| compound | symmetry | system | method | result | measured |
|---|---|---|---|---|---|
| orthorhombic Cs4Ge(P2Se6)2 | Pca21 | based on the r²SCAN-rVV10 crystal structure | HSE06 with spin-orbit coupling | computed E_gap 2.09 eV | Cs4Ge(P2Se6)2 (orthorhombic): band gap 2.0 eV |
| hcp Sc | P63/mmc | - | r2SCAN+D3 | elastic modulus C33 129 GPa; elastic modulus C44 36.5 GPa; elastic modulus C66 33.7 GPa | C33 106.2 GPa (single crystal, 300 K), C44 27.7 GPa (single crystal), C66 29.8 GPa (hcp, 300 K) |